PBEsol run on TaV₃P₂ [#107] finished: average DOS within approximately ±0.2 eV of the Fermi level = 0.810 states/eV per atom, elastic constant C11 = 245.6 GPa, elastic constant C12 = 248.9 GPa, elastic constant C13 = 159.6 GPa, elastic constant C33 = 431.6 GPa, elastic constant C44 = 113.4 GPa
LDA run on GaAl₂NP₂ [#44] finished: theoretical E_g = 0.4 eV
r2SCAN+D3(BJ) run on SrAgBi [I41md] finished: E_f = -0.6 eV atom⁻¹
LDA run on monoclinic wolframite ScNbO₄ (remark: doubtful: it includes the strain energy of another functional's geometry) finished: E_f = -3.4 eV atom⁻¹
rSCAN run on open-framework Si (Si24), ε_[010] = -0.8%, uniaxial finished: theoretical min. direct gap = 0.697 eV; vs measured: unstrained Si (Cmcm): smallest direct gap 1.51 eV (single crystal, optical absorption)
r²SCAN run on Al4PAs3 [Pmm2], -4.5% uniaxial strain along [001] finished: theoretical min. direct gap = 1.399 eV
PET-OMat-S (machine-learned potential) run on Mg3Cd3S4Se2 [P4mm] finished: E_f = -0.9 eV atom⁻¹
PBEsol run on Pt2SeS [Fmmm], -2.25% uniaxial strain along [100] finished: E_strain = 4.021 meV atom⁻¹, axial stress under uniaxial loading (tensile positive) = -2.862 GPa
LDA run on Ti2Sn [P63/mmc] finished: E_f = -0.4 eV atom⁻¹
CAM-B3LYP run on BeTe [F-43m], -0.75% uniaxial strain along [110] finished: theoretical min. direct gap = 7.219 eV, E_strain = 0.630 meV atom⁻¹, axial stress under uniaxial loading (tensile positive) = -0.950 GPa; vs measured: unstrained BeTe (zinc blende, F-43m): smallest direct gap 4.1 eV (300 K, optical reflection)
PBEsol run on MnCoNi₃ [#8] finished: volume = 11 Å3/atom
r²SCAN run on In₄Al₂PSb₅ [#156], ε_biax = +3% in the (0001) plane finished: out-of-plane strain normal to (0001) = -1.366 %
PBEsol run on ordered PbSnS₀.₅Se₁.₅ [#25], ε_[010] = +1.5%, uniaxial finished: lowest zone-centre optic mode frequency (negative when imaginary) = -98.69 cm-1
PET-OMAD-S (machine-learned potential) run on YAgS₂ [#5] finished: E_f = -1.4 eV atom⁻¹
r²SCAN run on Al₃NP₂ [#21] finished: a-axis length = 5.095 angstrom, unit-cell parameter b = 15.20 angstrom, c lattice constant = 5.111 angstrom, density ρ = 2.634 g cm⁻³, ⟨d_NN⟩ = 2.098 angstrom
r²SCAN run on MnCoZn₄ [#123] (remark: doubtful: the cell isn't fully relaxed) finished: theoretical E_g = 0.0 eV
HSE06 run on SiC [P-4m2] (remark: doubtful: it includes the strain energy of another functional's geometry) finished: E_f = 0.6 eV atom⁻¹; vs measured: SiC (phase not stated): formation enthalpy -15 kcal/mol (298 K)
PBEsol run on TiNbMo₄ [#216] finished: volume = 17 Å3/atom
PBEsol run on CrGeS₂ [#166], in the CrSnS₂ lattice finished: lowest zone-centre optic mode frequency (negative when imaginary) = -75.28 cm-1
rev-vdW-DF2 run on Sr₂Ag₃In [#8] finished: volume = 27 Å3/atom
PBEsol run on Y₆WO₁₂ [#148], ε_[0001] = -2.4%, uniaxial finished: volume = 13 Å3/atom; vs measured: unstrained Y6WO12 (R-3): volume 13.48 Å³/atom (diffraction)
HSE12s+SOC run on TaGe [#187] finished: theoretical E_g = 0.0 eV
PBEsol run on Sc₂YAl₂N₅ [#166] finished: theoretical min. direct gap = 1.334 eV
rev-vdW-DF2 run on BaAu₂PbTe₄ [#23] finished: E_f = -0.5 eV atom⁻¹